Formula, Symmetry, Functional, Remark, C33 [GPa], C44 [GPa], C66 [GPa], experiment
Bi12GeO20, "I23, No. 197", vdW-DF2, -, 99.4, 20.8, 20.8, "C44 25.5 GPa (single crystal, constant electric field)"
NiO, Fm-3m, r²SCAN+D3, D3 may have made this false, 424, 82.1, 82.1, "C44 105 GPa (298 K, ultrasonic)"
hcp Co, -, optB88-vdW, -, 413, 95.5, 97.3, "C33 358.1 GPa (hcp, single crystal, 298 K, adiabatic), C44 78.3 GPa (hexagonal, single crystal, 293 K), C66 70.6 GPa (hexagonal, single crystal, 298 K)"
perovskite KNiF3, -, LAK, -, 171, 38.8, 38.8, -
PbFeO(BO3), Pnma, LAK, -, 129, 69.3, 44.2, -
rock-salt KBr, -, PBE0, -, 32.7, 5.4, 5.4, "C44 5.1 GPa (cubic, single crystal, 298 K)"
chalcopyrite-type ZnSnP2, -, r²SCAN+rVV10, -, 116, 57.4, 57.1, -
rock-salt LiF, -, r²SCANh, -, 142, 68.7, 68.7, "C44 62.8 GPa (cubic, single crystal, 298 K)"